First-principles data

When cubic BAs (F-43m) (+1.2% biaxial strain in the (110) plane) is calculated with GW (G0W0@PBE), the theoretical bandgap is 1.7 eV. In experiments on unstrained BAs (cubic (zinc blende), F-43m), the band gap is 1.82 eV (single crystal, 300 K, UV-visible absorption).
When ZnO (2.5 GPa) is calculated with GGA-PBEsol, the theoretical bandgap is 0.7 eV. In the lab, ZnO (wurtzite, P63mc) at ambient pressure shows a band gap of 3.35 eV (300 K, direct).
We ran mBJ on antifluorite K2Se and found that its theoretical bandgap is 4.3 eV.
When Pb2CdS2Se (P-3m1, trigonal) is calculated with PBE0, the theoretical bandgap is 1.8 eV.
We ran HSE06@PBE on elpasolite Cs2AgSbCl6 (4 GPa) and found that its theoretical bandgap is 2.0 eV.
We ran AM05 on δ-TiH2 (under biaxial strain of +2% in the (001) plane) and found that its theoretical bandgap is 0.0 eV. Measurements on unstrained TiH2 (Fm-3m) find a band gap of 0 eV (metallic, no gap).
When wurtzite BeTe is calculated with GGA-PBEsol, the theoretical bandgap is 2.1 eV. As measured, BeTe (zincblende, F-43m) has a band gap of 2.7 eV.
When C (Fd-3m, cubic) is calculated with SCC-DFTB (tight binding), the theoretical bandgap is 6.9 eV. As measured, it has a band gap of 5.45 eV (diamond, undoped).
We ran GGA-PBE on AgPdSn2 (P-3m1, trigonal) (keeping the AgCuSn2 lattice) and found that its theoretical bandgap is 0.0 eV.
We ran GW (G0W0@PBE) on antifluorite Sr2Si (remark: doubtful: the step to a band edge, which was taken from another method's bands, may not hold here) and found that its theoretical bandgap is 0.8 eV.
We ran GGA-PBEsol on β1-Cu3Al (Fm-3m) (at 15 GPa) and found that its theoretical bandgap is 0.0 eV.
We ran GGA-PBE on Ti4CN3 (P4/mmm, tetragonal) and found that its theoretical bandgap is 0.0 eV.
When cubic K3Bi (Fm-3m) is calculated with HSE06@PBE, the theoretical bandgap is 0.7 eV.
We ran revTPSS on CsI (Fm-3m, cubic) and found that its theoretical bandgap is 4.3 eV. Measurements on CsI (phase not stated) find a band gap of 6.2 eV (Tl-activated, approximate).
When delta′-LiAl3 (Pm-3m) is calculated with revTPSS, the theoretical bandgap is 0.0 eV.
When NaCl-type CaS (3 GPa) is calculated with GW (G0W0@PBE), the theoretical bandgap is 3.9 eV. Experiment gives CaS (Fm-3m) at ambient pressure a band gap of 4.4 eV.
We ran GGA-PBE on marcasite-type RuP2 (Pnnm, orthorhombic) and found that its theoretical bandgap is 0.5 eV. Measurements on RuP2 (Pnnm) find an optical gap of 0.8 eV (298 K).
We ran GGA-PBE on W2PtAl5 (P4/mmm) and found that its theoretical bandgap is 0.0 eV.
When rock-salt CaO (Fm-3m) (-1.6% uniaxial strain along [111]) is calculated with LDA, the theoretical bandgap is 3.4 eV. In the lab, unstrained CaO (NaCl type, Fm-3m) shows a band gap of 7.0 eV (approximate value).
We ran GW (G0W0@PBE) on SnGeSi4 (I-4m2, tetragonal) and found that its theoretical bandgap is 0.8 eV.
When Fe2SeS3 (Pm) is calculated with GGA-PBEsol, the theoretical bandgap is 0.6 eV.
We ran GW (G0W0@PBE) on SrMg2As2 (P-3m1) and found that its theoretical bandgap is 1.9 eV.
When half-Heusler ZrNiSn (F-43m) is calculated with GGA-PBE, the theoretical bandgap is 0.5 eV. In experiments on it, the band gap is 0.66 eV (half-Heusler, single crystal, ARPES).
When 2H-SiC (P63mc) is calculated with GW (G0W0@PBEsol), the theoretical bandgap is 3.1 eV. As measured, it has a band gap of 3.2 eV (2H).
We ran HSE06@PBE on wurtzite BeO (P6_3mc, hexagonal) (biaxially strained by -1.5% in the (0001) plane, cell otherwise fixed) and found that its theoretical bandgap is 9.8 eV. Experiment gives unstrained BeO (wurtzite, P63mc) a band gap of 10.6 eV.
When ScAlAs2 (P3m1) is calculated with HSE06, the theoretical bandgap is 2.3 eV.
We ran HSE06 on wurtzite CdSe (P63mc) (at 1 GPa) and found that its theoretical bandgap is 1.4 eV. Experimentally, CdSe (hexagonal, P63mc) at ambient pressure has a band gap of 1.7 eV.
We ran LDA on HfZrBSi (P4/mmm, tetragonal) (keeping the HfZrCSi lattice) and found that its theoretical bandgap is 0.0 eV.
We ran r2SCAN0 on PbTiO3 (P4mm, tetragonal) (under biaxial strain of +3% in the (001) plane) and found that its theoretical bandgap is 3.9 eV.
We ran HSE06@PBE on MgZnO2 (P3m1) (+1.5% biaxial strain in the (0001) plane) and found that its theoretical bandgap is 3.6 eV. Experiment gives Mg0.5Zn0.5O (alloy) a band gap of 4.5 eV (film).
We ran r²SCAN on KICl2 (R-3m, rhombohedral) and found that its theoretical bandgap is 2.4 eV.
We ran HSE06 on Al2PAs (P3m1) (+2.4% biaxial strain in the (0001) plane) and found that its theoretical bandgap is 2.3 eV.